orthorhombic TiSe (Pnma)
functional: AM05
cell volume per atom: 16.8 Å3/atom
measured: volume 17.56 Å³/atom (diffraction)

V3Cr2W7 (Immm), +1.2% biaxial strain in the (100) plane
functional: GGA-PBEsol
remark: without LO-TO splitting
highest phonon wavenumber at q = 0 (without LO–TO splitting): 312 1/cm